Calculated properties

[rev-vdW-DF2] CdMg₄SeTe₄ (R3̄m, no. 166), neutral Te vacancy (V(Te)) (next to 3 Cd and 3 Mg), 30-site supercell: mean density of states in a window of roughly ±0.4 eV centred on E_F = 0.128 states/eV per atom
[DFT-PBEsol] TaNb2MoAs8 (Cm), Al substituting for As (next to 3 Nb and 2 Ta), 4.17% Al: mean density of states in a window of roughly ±0.4 eV centred on E_F = 0.295 states/eV per atom
[r2SCAN+rVV10] thorium osmium boride (ThOs₂B₂) (Fddd, no. 70): mean density of states in a window of roughly ±0.4 eV centred on E_F = 0.307 states/eV per atom
[DFT-PBEsol] C₂NbSi (P6₃mc, no. 186), Sc atom occupying a Nb lattice site (Sc(Nb)), 1 of 8 replaced: mean density of states in a window of roughly ±0.4 eV centred on E_F = 0.358 states/eV per atom
[rev-vdW-DF2] Hf2P3I3 (Pm), Se substituting for I (next to 4 Hf), 16.7% Se: mean density of states in a window of roughly ±0.4 eV centred on E_F = 0.237 states/eV per atom
[DFT-PBE] AsNb₄P₃ (Pmm2, no. 25), Te atom occupying an As lattice site (Te(As)), 1 of 4 replaced: mean density of states in a window of roughly ±0.4 eV centred on E_F = 0.293 states/eV per atom
[DFT-PBE] Hf2Zr3MoN6 (Pm), neutral Hf-on-Zr antisite (site 3 of 3), 24-atom cell: mean density of states in a window of roughly ±0.4 eV centred on E_F = 0.372 states/eV per atom
[DFT (LDA)] Hf₂SSeTe₂ (Cm, no. 8), neutral Se vacancy (V(Se)), 36-site supercell: mean density of states in a window of roughly ±0.4 eV centred on E_F = 0.275 states/eV per atom
[optB88-vdW] Mg-Ag compound MgAg (P4/mmm, no. 123), Pt atom occupying an Ag lattice site (Pt(Ag)), 1-in-16 doping, with +1.5% equibiaxial strain parallel to (001): mean density of states in a window of roughly ±0.4 eV centred on E_F = 0.303 states/eV per atom
[DFT-r2SCAN] Th-Ni compound ThNi₂ (Fd3̄m, no. 227), neutral B interstitial (Bᵢ), 24-site supercell: mean density of states in a window of roughly ±0.4 eV centred on E_F = 0.888 states/eV per atom
[DFT (LDA)] WTiTe3Se, sheet: mean density of states in a window of roughly ±0.4 eV centred on E_F = 0.651 states/eV per atom
[DFT-r2SCAN] LaIrIn5 (P4/mmm), neutral Ir-on-In antisite (12-fold site), 28-atom cell: mean density of states in a window of roughly ±0.4 eV centred on E_F = 0.389 states/eV per atom
[DFT-r2SCAN] A15 GaMo₃: mean density of states in a window of roughly ±0.4 eV centred on E_F = 0.410 states/eV per atom
[DFT-r2SCAN] Be-Cu-Mg-Cd compound Be₈Cu₂MgCd (P4̄m2, no. 115): mean density of states in a window of roughly ±0.4 eV centred on E_F = 0.169 states/eV per atom
[DFT-PBEsol] MnFe2Ni5 (C222): mean density of states in a window of roughly ±0.4 eV centred on E_F = 1.096 states/eV per atom, spin polarisation in the vicinity of the Fermi level = -21.97 %, largest atomic spin magnetic moment = 2.781 μB
[DFT-PBEsol] B1 LuS, Ti atom occupying a Lu lattice site (Ti(Lu)), 1 of 16 replaced: mean density of states in a window of roughly ±0.4 eV centred on E_F = 0.424 states/eV per atom, spin polarisation in the vicinity of the Fermi level = 2.77 %
[DFT-PBEsol] Au-Ag compound AuAg₇ (Pmm2, no. 25), neutral Au vacancy (V(Au)), 32-site supercell: mean density of states in a window of roughly ±0.4 eV centred on E_F = 0.273 states/eV per atom
[PW91] tantalum tungsten nitride (TaWN₂) (P6̄m2, no. 187): mean density of states in a window of roughly ±0.4 eV centred on E_F = 0.386 states/eV per atom
[PBE+D3(BJ)] MoVS3Se (P3m1), P substituting for Se, 1 in 4: mean density of states in a window of roughly ±0.4 eV centred on E_F = 0.465 states/eV per atom, spin polarisation in the vicinity of the Fermi level = -21.26 %, largest atomic spin magnetic moment = 0.704 μB
[DFT-r2SCAN] anti-ThCr2Si2-type BiLa₂O₂, neutral La vacancy (V(La)), 25-site supercell: mean density of states in a window of roughly ±0.4 eV centred on E_F = 0.216 states/eV per atom
[r2SCAN+rVV10] Pt-In compound Pt₃In₇ (Im3̄m, no. 229) (remark: doubtful): mean density of states in a window of roughly ±0.4 eV centred on E_F = 0.261 states/eV per atom
[r2SCAN+rVV10] MoS₂Se₂Ta (P6̄m2, no. 187), Nb atom occupying a Ta lattice site (Nb(Ta)), 1 of 4 replaced (remark: doubtful: the cells may differ in a second way, such as a distortion that only some of them made, so their differences needn't come from the stated change): mean density of states in a window of roughly ±0.4 eV centred on E_F = 0.411 states/eV per atom
[DFT-PBE] bcc In, substitutional Ag impurity (Ag(In)), 1 of 32 replaced (remark: doubtful): mean density of states in a window of roughly ±0.4 eV centred on E_F = 0.463 states/eV per atom
[DFT-r2SCAN] Lu-Pt-In-Sn compound Lu₃Pt₃In₂Sn (Amm2, no. 38): mean density of states in a window of roughly ±0.4 eV centred on E_F = 0.420 states/eV per atom
[DFT-PBEsol] hafnium niobium titanium carbide (HfNb₃Ti₂C₆) (C2/m, no. 12): mean density of states in a window of roughly ±0.4 eV centred on E_F = 0.307 states/eV per atom
[DFT (LDA)] aluminum gallium selenide (Al₃GaSe₄) (I4̄2m, no. 121): mean density of states in a window of roughly ±0.4 eV centred on E_F = 0.080 states/eV per atom
[DFT-PBEsol] hafnium titanium silicide (HfTiSi₄) (Amm2, no. 38), neutral Si antisite on the Ti site (Si(Ti)), 30-site supercell: mean density of states in a window of roughly ±0.4 eV centred on E_F = 0.270 states/eV per atom
[DFT (LDA)] vanadium tantalum selenide (VTaSe₄) (P6̄m2, no. 187), (0001) biaxial strain, ε_∥ = -0.8%: mean density of states in a window of roughly ±0.4 eV centred on E_F = 0.681 states/eV per atom, spin polarisation in the vicinity of the Fermi level = -5.99 %, largest atomic spin magnetic moment = 0.500 μB
[LDA (VWN)] tungsten molybdenum silicide (W₃Mo₂Si₁₀) (C2/m, no. 12): mean density of states in a window of roughly ±0.4 eV centred on E_F = 0.129 states/eV per atom
[DFT-r2SCAN] CGeSi₂ (P3m1, no. 156), neutral Ge vacancy (V(Ge)), 36-site supercell: mean density of states in a window of roughly ±0.4 eV centred on E_F = 0.154 states/eV per atom
[DFT-PBEsol] D03 Fe₃Si: mean density of states in a window of roughly ±0.4 eV centred on E_F = 0.833 states/eV per atom, spin polarisation in the vicinity of the Fermi level = 14.32 %, largest atomic spin magnetic moment = 2.449 μB; vs lab value: ordered moment 1.2 μB (for Fe)
[DFT-PBE] Ru-Pt-Ni compound RuPt₃Ni₂ (C2/m, no. 12): mean density of states in a window of roughly ±0.4 eV centred on E_F = 1.464 states/eV per atom, spin polarisation in the vicinity of the Fermi level = -12.87 %, largest atomic spin magnetic moment = 0.568 μB